DFT results

| Compound | Space group | System | Functional | Remark | Result | measured |
|---|---|---|---|---|---|---|
| TlInP2 | R3m | - | GGA-PBE | - | mean atomic volume 27.5 Å3/atom | - |
| NbS₂ | - | neutral vacant sulfur site (Va_S) in a sheet, periodic cell with 36 atoms | optB88-vdW | - | E_vac − EF 5.90 eV | - |
| α-MoTe₂ | - | tungsten dopant on a molybdenum site (W_Mo), (0001)-oriented, in-plane biaxial strain of +2%, 1 of 8 sites doped | rev-vdW-DF2 | - | energy of substitution 0.60 eV | - |
| beta-ZnP2 | P21/c | (001) surface, 11.2 Å film | HSE06@PBE | - | electron affinity 4.74 eV | - |
| rutile TiO₂ | - | (001) surface plane, 4.4-Å-thick slab | HSE06 hybrid DFT | - | computed lowest direct band-gap energy E_dir 3.014 eV | bulk TiO2 (rutile, P42/mnm): smallest direct gap = 3.2 eV |
| Ni₂CuSn | Ama2, No. 40 | (100) surface plane, 6.4-Å-thick slab | GGA-PBE | - | specific surface energy 1.46 J/m2 | - |
| Al₂O₃ | R3m, No. 160 | - | HSE06@PBE | - | computed electronic band gap 5.92 eV | Al2O3 (α, R-3c): band gap = 8.8 eV (300 K) |
| ordered Hf₀.₅Zr₀.₅PtSe₄ | - | atomically thin sheet | PET-OMat-S (machine-learned potential) | - | formation energy per atom -0.81 eV atom⁻¹ | - |
| MgSnO₂ | P2₁/m, No. 11 | - | GGA-PBEsol | - | mean atomic volume 15.9 Å3/atom | - |
| GaAs | - | (110) surface plane, 6.0-Å-thick slab | WC | - | computed electronic band gap 0.25 eV | bulk GaAs (sphalerite, F-43m): band gap = 1.43 eV (at Γ) |
| Sc₄AlInN₆ | Cmmm, No. 65 | - | GGA-PBE | - | density 4.956 g/cm^3; mean nearest-neighbour (NN) spacing 2.178 Å; lattice constant a 4.497 Å; unit-cell parameter b 13.46 Å; cell parameter along the c axis 4.491 Å; mean In–neighbor distance (6 nearest neighbors) 2.274 Å | - |
| KLiAu2S2 | Amm2 | (010) surface, 5.9 Å film | GGA-PBE | doubtful: the cells may differ in a second way, such as a distortion that only some of them made, so their differences needn't come from the stated change | computed lowest direct band-gap energy E_dir 2.006 eV | - |
| AlAs | - | (110)-oriented film, t ≈ 8 Å, outermost As atoms replaced with Sb | rVV10 | - | electron affinity 4.30 eV | - |
| NbNi₃ | Pmmn, No. 59 | (100) surface plane, 6.4-Å-thick slab | DFT-LDA | - | E_vac − EF 4.78 eV | - |
| Mn₂NiO₃ | P3̄m1, No. 164 | neutral interstitial oxygen (Oᵢ), periodic cell with 48 atoms | GGA-PBE | - | total magnetic moment per cell 2 μ_B | - |
| hexagonal Na₃Sb | - | (101̄0) surface plane, 4.6-Å-thick slab | DFT-LDA | doubtful: it includes the strain energy of another functional's geometry | specific surface energy 0.49 J/m2 | - |
| Sr₂CdSi₂O₇ | P4̄2₁m, No. 113 | - | RPBE | - | hole conductivity effective mass (directional harmonic mean) 2.724 m_e | - |
| WO₂F₂ | Cmcm, No. 63 | - | rev-vdW-DF2 | - | formation energy per atom -2.53 eV atom⁻¹ | - |
| Hf₅N₅O₂ | C2/m, No. 12 | - | r2SCAN meta-GGA | - | near-Fermi-level density of states (DOS, window half-width ≈ 0.4 eV) 0.101 states/eV per atom | - |
| PbAl2O4 | Ama2 | - | GGA-PBEsol | - | lattice constant a 8.465 Å; unit-cell parameter b 9.209 Å; cell parameter along the c axis 5.093 Å | a = 8.458, b = 9.234, c = 5.07 Å (diffraction, on the paper's own axes) |
| Cr₄MnVO₈ | F4̄3m, No. 216 | - | PW91 | not the ground state | mean atomic volume 10.8 Å3/atom | - |
| Sc₆In₂CN | Fm3̄m, No. 225 | - | r2SCAN meta-GGA | - | formation energy per atom -1.08 eV atom⁻¹ | - |
| HfTaNbC3 | P3m1 | neutral Hf vacancy, 24-atom cell | r2SCAN meta-GGA | - | near-Fermi-level density of states (DOS, window half-width ≈ 0.4 eV) 0.258 states/eV per atom | - |
| Ti₂WSi₂Ge₄ | C2, No. 5 | - | PET-OMAD-S (machine-learned potential) | - | formation energy per atom -0.41 eV atom⁻¹ | - |